Calculations on Bi2S2Se (space group R-3m) (+1.6% uniaxial strain along [1-100]) with r²SCAN+D3(BJ) yield a volume of 27 Å³ per atom.
With GGA-PBEsol, we obtain for Mo2Pd5Ir (space group #38) a volume of 15 Å³ per atom.
Calculations on Sn6S5Se (space group #164) with HSE yield a volume of 25 Å³ per atom.
With r²SCAN, we obtain for B2 FeV (under biaxial strain of -1% in the (001) plane) (remark: doubtful) a volume of 13 Å³ per atom. Experimentally, unstrained FeV (Pm-3m) has a volume of 12.32 Å³/atom (diffraction).
Calculations on RuNi2AgAl4 (space group #123) with HISS+SOC yield a volume of 13 Å³ per atom.
Calculations on In4N2PAs (space group #160) with HISS yield a volume of 20 Å³ per atom.
With MACE-MPA-0+D3(BJ) (machine-learned potential), we obtain for Mg2SeTe (space group R-3m) a volume of 22 Å³ per atom.
With DFT-LDA, we obtain for Li2Cd2PSb (space group R3m) a volume of 21 Å³ per atom.
With HSE06+D3(BJ), we obtain for W3MoS3Se5 (space group #156) a volume of 18 Å³ per atom.
With DFT-LDA, we obtain for Al6As5N (space group #157) a volume of 20 Å³ per atom.
Calculations on Al4C2SSe (space group #82) with TM yield a volume of 16 Å³ per atom.
With GGA-PBEsol, we obtain for Ga2CO (space group #122) a volume of 12 Å³ per atom.
With HSE, we obtain for Nb2Ta (space group #12) (+1% strain applied along the [100] axis) a volume of 18 Å³ per atom.
With r²SCAN-L, we obtain for Zr3Mg (space group #47) a volume of 23 Å³ per atom.
Calculations on Mg2Cd2HgTe5 (space group #160) (under biaxial strain of -1.2% in the (0001) plane) with PET-OMat-S (machine-learned potential) yield a volume of 35 Å³ per atom.
Calculations on GeSi3 (space group #160) (under biaxial strain of -0.8% in the (0001) plane) with vdW-DF3-opt1 yield a volume of 21 Å³ per atom.